First-principles data

LaSc2AlN4 (P2/m), on the lattice of YSc2AlN4
functional: r²SCAN0
calculated lowest direct bandgap: 1.992 eV

ordered ZnSe0.5Te0.5 (#3)
functional: DFT (r2SCAN)
calculated lowest direct bandgap: 1.059 eV
measured: ZnSe0.5Te0.5 (alloy, F-43m): band gap 2.3 eV

ordered AlAs0.75Sb0.25 (#25), -2.4% isotropic strain within the (100) plane
functional: GW (G0W0 from PBE)
calculated lowest direct bandgap: 1.435 eV

cubic antiperovskite Na3OCl
functional: PBE0
calculated lowest direct bandgap: 4.441 eV

Ca3Al2N4 (#15), uniaxial strain ε = -2% along [001]
functional: HSE06@PBE
calculated lowest direct bandgap: 3.901 eV

Sr6GaN5 (#193)
functional: DFT-PBEsol
calculated lowest direct bandgap: 0.265 eV

CuAg2TeS3Br (#8)
functional: DFT-PBE
calculated lowest direct bandgap: 0.892 eV

ordered W0.5Mo0.5Se2 (#164), +1.5% isotropic strain within the (0001) plane
functional: HSE06@PBE
calculated lowest direct bandgap: 1.752 eV
measured: unstrained W0.5Mo0.5Se2 (alloy, P63/mmc): smallest direct gap 1.56 eV (optical absorption at room temperature)

Tl2As2SnS6 (P-3)
functional: HSE06@PBE
calculated lowest direct bandgap: 1.876 eV
measured: band gap 1.68 eV (powder, diffuse reflectance)

AlB3N4 (#44)
functional: rev-vdW-DF2
calculated lowest direct bandgap: 2.771 eV

GaAl2Bi3 (Imm2), on the lattice of GaAl2Sb3
functional: hybrid DFT (HSE06)
calculated lowest direct bandgap: 0.345 eV

K4CdAsP (#160)
functional: HSE06@PBE
calculated lowest direct bandgap: 1.402 eV

Ga6ScInN8 (#166)
functional: DFT-PBE
calculated lowest direct bandgap: 0.887 eV

NaScF4 (R-3m)
functional: hybrid DFT (HSE06)
calculated lowest direct bandgap: 8.661 eV

wurtzite GaN (P63mc), +3% biaxial strain in the (0001) plane, other dimensions held
functional: GW (G0W0 from PBE)
calculated lowest direct bandgap: 2.226 eV
measured: unstrained GaN (P63mc): band gap 3.44 eV (direct)

La2O3 (#191)
functional: DFT-PBEsol
calculated lowest direct bandgap: 1.931 eV
measured: La2O3 (C-form, Ia-3): optical gap 5.6 eV (film, onset of strong absorption, UV absorption edge)

In2GaAlO6 (#146), (0001) plane strained biaxially by +1.6%, remaining dimensions unchanged
functional: PBE0@PBE
calculated lowest direct bandgap: 4.062 eV

Pb2ZrTiO6 (#123)
functional: DFT (r2SCAN)
calculated lowest direct bandgap: 2.034 eV

TiSn2S5Se (#156), uniaxial strain ε = +1.5% along [0001]
functional: PBE+D3(BJ)
remark: doubtful: the gap is so narrow that the bands may be crossed or inverted
calculated lowest direct bandgap: 0.261 eV

MgSnO3 (#99), lattice fixed to that of MgGeO3
functional: GLLB-SC
calculated lowest direct bandgap: 3.895 eV

cubic HfO2
functional: GW (G0W0 from PBE)
calculated lowest direct bandgap: 5.286 eV
measured: HfO2 (phase not stated): smallest direct gap 5.9 eV

ordered Sc0.5Al0.5N (#156), uniaxial strain ε = +1.2% along [11-20]
functional: GW (G0W0 from PBE)
calculated lowest direct bandgap: 4.362 eV

GaAlN2 (P3m1)
functional: PBEsol0
calculated lowest direct bandgap: 4.536 eV

In4BSc3N8 (P3m1)
functional: HSEsol
calculated lowest direct bandgap: 1.318 eV